We ran DFT-PBE on WSbO₅ [Pnma] (remark: doubtful: it includes the strain energy of another functional's geometry) and found that its ΔHf is -1.53 eV atom⁻¹.
We ran DFT (r2SCAN) on La₂Ag₃Cu₃Al₄ [Amm2] (+0.8% [010] uniaxial strain) and found that its V/N is 18.6 Å³ per atom.
We ran GLLB-SC on ordered Sn₀.₂₅Si₀.₇₅O₂ [Cmmm] (strained +2.25% in shear between [010] and [001]) and found that its computed bandgap energy is 6.15 eV.
In experiments on AuIn2 (Fm-3m), the formation enthalpy is -18 kcal/mol (298.15 K). We ran rSCAN on AuIn₂ [R3m] (remark: doubtful: it includes the strain energy of another functional's geometry) and found that its ΔHf is -0.10 eV atom⁻¹.
We ran SCAN on ordered Sn₀.₅Si₀.₅C [P6₃mc] (-1% [0001] uniaxial strain) (remark: doubtful: it includes the strain energy of another functional's geometry) and found that its strain energy per atom is -0.617 meV atom⁻¹.
We ran DFT-PBEsol on niobium phosphide [P6̄m2] and found that its density of states within about 0.2 eV of the Fermi energy is 0.251 states/eV per atom, its Voigt–Reuss–Hill shear modulus is 119.2 GPa, its VRH Young's modulus is 298.2 GPa, its relative energy E_rel (reference: I41md structure) is 8.74 meV atom⁻¹, its Poisson's ratio (Hill) is 0.251 and its longitudinal sound speed in the polycrystalline material is 7.367 km s⁻¹.
Experimentally, unstrained FeCo2In (Fm-3m) has a volume of 11.67 Å³/atom (diffraction). We ran DFT-PBEsol on L21 FeCo₂In (biaxially strained by -1.5% in the (001) plane) and found that its V/N is 12.6 Å³ per atom.
When silica [P6₂22] (-1% [0001] uniaxial strain) is calculated with non-SCC DFTB (tight binding), the strain energy per atom is 0.388 meV atom⁻¹ and the uniaxial normal stress (compression negative) is -0.945 GPa.
We ran DFT-PBEsol on BaAg₂TiSe₄ [I222] (biaxially strained by -2% in the (010) plane) and found that its strain energy per atom is 3.410 meV atom⁻¹ and its average in-plane stress (tensile positive) is -1.024 GPa.
When AgBSi [P6₃/mmc] is calculated with rev-vdW-DF2, the density of states within about 0.2 eV of the Fermi energy is 0.144 states/eV per atom.
We ran PET-OMAD-S (machine-learned potential) on PbSn₄Se₅ [I4/mmm] (+2.4% [100] uniaxial strain) and found that its strain energy per atom is 1.716 meV atom⁻¹ and its uniaxial normal stress (compression negative) is 0.863 GPa.
We ran HSE06@PBE on GeSi5N8 [Pm] (+1.6% uniaxial strain along [100], other dimensions held) and found that its computed bandgap energy is 5.32 eV.
We ran PW91 on Co₂PtSi₆ [Immm] and found that its V/N is 14.2 Å³ per atom.
We ran AM05 on ZrTaNb₂N₄ [P6̄m2] and found that its density of states within about 0.2 eV of the Fermi energy is 0.223 states/eV per atom.
Experiment gives unstrained MnTe (NiAs type, P63/mmc) an ordered moment of 5 μB (for Mn). When manganese telluride [P6₃/mmc] (strained +1.5% in shear between [0001] and [11̄00]) is calculated with rSCAN, the largest on-site spin moment is 4.013 Bohr magnetons.
When TiSi₂O₆ [C2] (biaxially strained by -2% in the (001) plane) is calculated with DFT-PBE (remark: doubtful), the conduction-band effective mass is 6.35 m_e.
When RhIrO₄ [Pmn2₁] is calculated with DFT-PBEsol, the V/N is 10.4 Å³ per atom.
When ordered HgSe₀.₅S₀.₅ [P4̄m2] (biaxially strained by -2.4% in the (100) plane) is calculated with rSCAN, the strain energy per atom is 7.641 meV atom⁻¹ and the average in-plane stress (tensile positive) is -1.786 GPa.
As measured, unstrained LiCaAlF6 (P-31c) has an optical gap of 11.07 eV (VUV absorption edge at 112 nm). When LiCAF (LiCAF) (biaxially strained by +0.75% in the (0001) plane) is calculated with DFT (LDA), the computed lowest direct bandgap is 7.523 eV.
Measurements on CoGa3 (P42/mnm) find a volume of 15.33 Å³/atom (diffraction). When CoGa₃ [P4₂/mnm] is calculated with SevenNet-l3i5 (machine-learned potential), the V/N is 16.0 Å³ per atom.
When MgLaLuO4 [I4mm] is calculated with DFT-PBE, the harmonic mean of the directional hole effective masses is 2.275 m_e.
In the lab, AlAs (zincblende, F-43m) shows a bulk modulus of 77 GPa. We ran PW91 on wurtzite aluminum arsenide [P6₃mc] and found that its bulk modulus B is 68 GPa.
When SnC₃O₈ [C2] is calculated with SevenNet-0 (machine-learned potential), the bulk modulus B is 87 GPa.
When C40 chromium disilicide is calculated with hybrid DFT (HSE06) (remark: doubtful: it includes the strain energy of another functional's geometry), the relative energy E_rel (reference: P6222 structure) is 0.02 meV atom⁻¹.